Computed values

formula; symmetry; functional; atomic volume [Å³ per atom]; lab value
ZrRuRh2; P4/mmm; MACE-MPA-0 (machine-learned potential); 15.7; -
IrPt2NiAl4; Fmm2; DFT (PBEsol); 13.5; -
ordered Hf0.75Ti0.25O2; Immm, No. 71; HSE06 hybrid DFT; 12.0; -
InAu5Sb2; P21/m, No. 11; PET-OMAD-S (machine-learned potential); 21.3; -
Y4Al2O; I4/mmm, No. 139; r²SCAN+rVV10; 23.9; -
LiYPtGe; F-43m, No. 216; r2SCAN meta-GGA; 17.2; -
rock salt HfN; Fm-3m, No. 225; r2SCAN meta-GGA; 11.6; volume 11.53 Å³/atom (diffraction)
L21 MgNi2Sb; -; DFT (PBEsol); 14.1; volume 13.84 Å³/atom (diffraction)
HfTiSnSe3S3; Cm; r²SCAN+D3(BJ); 23.3; -
USbBi; P4/nmm; DFT (PBEsol); 27.2; -
Zr4I4Br3Cl; P1; r²SCAN+D3(BJ)-ATM; 29.8; -
Hf5TiCuTe2; Amm2, No. 38; r2SCAN meta-GGA; 20.2; -
RbLiSnCl6; P312; SevenNet-0 (machine-learned potential); 31.2; -
zinc-blende CdS; F-43m; SCAN; 25.1; volume 24.81 Å³/atom (diffraction)
CaRh2GeP; I4mm, No. 107; r²SCAN+D3(BJ); 16.4; -
SrNi2Ga2; I4/mmm, No. 139; DFT (PBEsol); 17.6; -
ScAl2Si2; P-3m1, No. 164; DFT-LDA; 17.8; -
Zr3CoBi; P21/m, No. 11; MACE-MPA-0 (machine-learned potential); 21.4; -
RbNbO3; R3m, No. 160; SevenNet-0+D3(BJ) (machine-learned potential); 13.9; RbNbO3 (P-1): volume 17.27 Å³/atom (diffraction)
Ta12FeOsRu2; Cm, No. 8; HSE06 hybrid DFT; 16.5; -
FeCo3Ge; Cmcm; DFT (PBEsol); 11.1; -
InGa2B2N5; P1; r2SCAN meta-GGA; 9.5; -
CaAgNi4; I-4m2, No. 119; SevenNet-0 (machine-learned potential); 14.3; -
Pd4Pt4Zn3; Cm, No. 8; DFT (PBEsol); 14.4; -